Computed values

Experimentally, Zr2CS (P63/mmc) has a band gap of 0 eV (211 MAX phase, hexagonal, metallic, no gap). r²SCAN predicts that zirconium carbosulfide MAX phase (P6_3/mmc) has a theoretical VBM–CBM gap of 0.0 eV.
r²SCAN predicts that lead bromofluoride (P4/nmm) has a theoretical VBM–CBM gap of 3.0 eV.
r²SCAN gives FeGa2Se4 (I-4) a theoretical VBM–CBM gap of 0.6 eV.
r²SCAN gives CaSiAs2 (I-42d) a theoretical VBM–CBM gap of 1.2 eV.
r2SCAN+U gives ZnFeF5·2H2O (Imma) a theoretical VBM–CBM gap of 3.3 eV.
r²SCAN gives octalithium stannate (R-3) a theoretical VBM–CBM gap of 4.9 eV.
r²SCAN gives KYb(CO3)2 (C2/c) a theoretical VBM–CBM gap of 0.6 eV.
r2SCAN+rVV10 predicts that Cu2HgSnTe2S2 (C2) has a theoretical VBM–CBM gap of 0.0 eV.
r²SCAN gives zirconium nitride fluoride (P2_1/c) a theoretical VBM–CBM gap of 2.6 eV.
r²SCAN gives PbAs2O6 (P-31m) a theoretical VBM–CBM gap of 3.0 eV.
r²SCAN gives LaAg8Zn4 (I4/mmm) a theoretical VBM–CBM gap of 0.0 eV.
r²SCAN gives EuCu2Sb2 (P4/nmm) a theoretical VBM–CBM gap of 0.0 eV.
r2SCAN+rVV10 gives Sb2OSeS (C2/m) a theoretical VBM–CBM gap of 1.2 eV.
r²SCAN gives HfNi4P2 (P4_2/mnm) a theoretical VBM–CBM gap of 0.0 eV.
r2SCAN+rVV10 gives tin sesquiselenide (P-3m1) a theoretical VBM–CBM gap of 0.0 eV.
r²SCAN predicts that Sr2Cu(SeO3)3 (P-1) has a theoretical VBM–CBM gap of 1.5 eV.
r2SCAN+rVV10 predicts that KGdTe2 (R-3m) has a theoretical VBM–CBM gap of 1.6 eV.
r2SCAN+U gives Cr3BO6 (Pnma) a theoretical VBM–CBM gap of 2.7 eV.
r2SCAN+rVV10 predicts that Na2CdSnS4 (I-4) has a theoretical VBM–CBM gap of 2.4 eV.
r2SCAN+U gives MnNbO3 (P-1) a theoretical VBM–CBM gap of 0.8 eV.
r²SCAN predicts that ZnSiAsP (Cc) has a theoretical VBM–CBM gap of 1.4 eV.
In experiments on Bi2Te3 (R-3m), the band gap is 0.15 eV (300 K). r2SCAN+rVV10 predicts that bismuth(III) telluride (R3m) has a theoretical VBM–CBM gap of 0.6 eV.
r²SCAN predicts that NaBa3TaO6 (R-3c) has a theoretical VBM–CBM gap of 3.9 eV.
r²SCAN predicts that YbTaO4 (P2/c) has a theoretical VBM–CBM gap of 0.9 eV.
r²SCAN predicts that K3Na(SO4)2 (P-3m1) has a theoretical VBM–CBM gap of 6.4 eV.
r²SCAN predicts that RbEuO2 (R-3m) has a theoretical VBM–CBM gap of 0.3 eV.
r2SCAN+U predicts that KCoPO4·H2O (Pc) has a theoretical VBM–CBM gap of 3.6 eV.
r²SCAN predicts that Ba6Y2W3O18 (R-3m) has a theoretical VBM–CBM gap of 3.1 eV.
r2SCAN+rVV10 predicts that Ba2Ca2P2Se (I4/mmm) has a theoretical VBM–CBM gap of 0.6 eV.
r²SCAN gives SmPdAs (P63mc) (remark: 4f levels left out) a theoretical VBM–CBM gap of 0.0 eV.
r²SCAN gives La3ZnAlS7 (P63) a theoretical VBM–CBM gap of 2.7 eV.
r²SCAN predicts that neodymium tantalate (C2/c) (remark: 4f levels left out) has a theoretical VBM–CBM gap of 4.6 eV.